r2SCAN run on Ba3Ga2Ge2 in Immm, orthorhombic, point defect Pb_Ga, on 1 of 10 sublattice sites finished: lattice constant a = 4.349 Å, lattice constant b = 5.105 Å, lattice constant c = 19.95 Å, mean distance from the doped site to its 3 nearest neighbours = 2.801 Å, change in volume per atom = 1.323 %
r2SCAN run on L10 NiPt, point defect Ge_Pt, on 1 of 16 sublattice sites finished: lattice constant a = 2.697 Å, lattice constant c = 3.606 Å, mean distance from the doped site to its 12 nearest neighbours = 2.627 Å, change in volume per atom = -0.072 %
r2SCAN run on CaRh2B2 in Fddd, orthorhombic finished: lattice constant a = 5.926 Å, lattice constant b = 9.225 Å, lattice constant c = 10.51 Å, density = 6.186 g/cm³, mean distance to the nearest neighbour = 2.244 Å, shortest distance between two atoms = 2.058 Å [lab value: a = 5.832, b = 9.24, c = 10.606 Å (diffraction, on the paper's own axes)]
PBEsol run on CePd2Al3 in P6/mmm, hexagonal, point defect Si_Al, 5.56% Si doping finished: lattice constant a = 5.373 Å, lattice constant c = 4.194 Å, mean distance from the doped site to its 8 nearest neighbours = 2.631 Å, change in volume per atom = -0.491 %
r2SCAN run on RhPt2ZnO6 in Cmmm, orthorhombic, point defect Cl_O (4-fold site), on 1 of 18 sublattice sites finished: lattice constant a = 7.264 Å, lattice constant b = 10.09 Å, lattice constant c = 3.137 Å, mean distance from the doped site to its 4 nearest neighbours = 2.335 Å, change in volume per atom = 3.507 %
PBEsol run on Nb3S4 in P6_3/m, hexagonal, point defect Rh_Nb, on 1 of 12 sublattice sites finished: lattice constant a = 9.537 Å, lattice constant c = 3.346 Å, mean distance from the doped site to its 8 nearest neighbours = 2.601 Å, change in volume per atom = 0.430 %
PBEsol run on As4Te3 in C2/m, monoclinic finished: lattice constant a = 6.905 Å, lattice constant b = 3.977 Å, lattice constant c = 12.92 Å, density = 6.488 g/cm³, mean distance to the nearest neighbour = 2.773 Å, mean distance from As to its 3 nearest neighbours = 2.713 Å
r2SCAN run on La2HfRuAs2O2 in P-4m2, tetragonal finished: lattice constant a = 4.040 Å, lattice constant c = 9.453 Å, density = 7.956 g/cm³, mean distance to the nearest neighbour = 2.501 Å, mean distance from Hf to its 8 nearest neighbours = 2.745 Å
r2SCAN run on MgAg2SnTe4 in I-42m, tetragonal, point defect Zn_Mg, on 1 of 5 sublattice sites finished: lattice constant a = 6.397 Å, lattice constant c = 13.04 Å, mean distance from the doped site to its 4 nearest neighbours = 2.692 Å, change in volume per atom = -0.904 %
r2SCAN run on BaCaCuAl in R3m finished: lattice constant a = 4.330 Å, lattice constant c = 24.79 Å
PBEsol run on Fe2CrCSn in P4/mmm, tetragonal finished: lattice constant a = 3.827 Å, lattice constant c = 3.873 Å
r2SCAN run on MgZn3SSe3 in Cm, monoclinic, point defect Sb_Mg, on 1 of 4 sublattice sites finished: lattice constant a = 14.81 Å, lattice constant b = 4.028 Å, lattice constant c = 6.980 Å, mean distance from the doped site to its 4 nearest neighbours = 2.790 Å, change in volume per atom = 1.809 %
r2SCAN run on Sc5Si3 in P63/mcm, As substituting for Sc (8-fold site), 1 in 20 finished: lattice constant a = 7.931 Å, lattice constant c = 5.723 Å, mean distance from the doped site to its 8 nearest neighbours = 2.861 Å, change in volume per atom = -0.803 %
r2SCAN run on ZrTi2MoN2 in P2/m, monoclinic, point defect C_N (next to 4 Ti and 2 Zr), on 1 of 8 sublattice sites finished: lattice constant a = 4.876 Å, lattice constant b = 3.047 Å, lattice constant c = 10.57 Å, mean distance from the doped site to its 6 nearest neighbours = 2.142 Å, change in volume per atom = 0.702 %
r2SCAN run on AgCuHgSiSe4 in I-4, tetragonal, point defect Cd_Hg, on 1 of 4 sublattice sites finished: lattice constant a = 5.860 Å, lattice constant c = 11.21 Å, mean distance from the doped site to its 4 nearest neighbours = 2.695 Å, change in volume per atom = -0.117 %
r2SCAN run on CsRhSe2 in P-3m1 finished: lattice constant a = 3.883 Å, lattice constant c = 7.902 Å
r2SCAN run on MgPt7 in Fm-3m, cubic, point defect Cu_Pt (next to 12 Pt), on 1 of 28 sublattice sites finished: lattice constant a = 7.851 Å, mean distance from the doped site to its 12 nearest neighbours = 2.747 Å, change in volume per atom = -0.651 %
r2SCAN+D3(BJ) run on ZrS3 (zirconium trisulfide) in P2_1/m, monoclinic, point defect Mg_Zr, on 1 of 8 sublattice sites finished: lattice constant a = 5.141 Å, lattice constant b = 3.650 Å, lattice constant c = 9.030 Å, mean distance from the doped site to its 8 nearest neighbours = 2.760 Å, change in volume per atom = 0.780 %
HSE06 run on titanium dioxide(B), point defect Pd_Ti (5-fold site), on 1 of 12 sublattice sites finished: lattice constant a = 12.16 Å, lattice constant b = 3.748 Å, lattice constant c = 6.537 Å, change in volume per atom = 0.644 %
HSE06 run on TaAsO5 in P4/n, tetragonal finished: lattice constant a = 6.663 Å, lattice constant c = 3.976 Å, density = 6.318 g/cm³, mean distance to the nearest neighbour = 1.712 Å, shortest distance between two atoms = 1.669 Å
r2SCAN run on Pd7SnSb2 in Fmmm, orthorhombic finished: lattice constant a = 5.689 Å, lattice constant b = 5.691 Å, lattice constant c = 22.16 Å
r2SCAN run on Ti5Te4 in I4/m, tetragonal, point defect Pt_Ti (12-fold site), on 1 of 15 sublattice sites finished: lattice constant a = 10.24 Å, lattice constant c = 3.741 Å, mean distance from the doped site to its 12 nearest neighbours = 2.925 Å, change in volume per atom = 0.354 %
r2SCAN run on D0c Pt3Al, point defect W_Al, on 1 of 8 sublattice sites finished: lattice constant a = 5.508 Å, lattice constant c = 7.812 Å, mean distance from the doped site to its 12 nearest neighbours = 2.738 Å, change in volume per atom = 0.391 %
r2SCAN run on MgCrGaS4 in Imma, orthorhombic, point defect Sb_S (next to 1 Cr, 2 Ga and 1 Mg), on 1 of 16 sublattice sites finished: lattice constant a = 7.214 Å, lattice constant b = 7.256 Å, lattice constant c = 10.52 Å, mean distance from the doped site to its 4 nearest neighbours = 2.689 Å, change in volume per atom = 2.579 %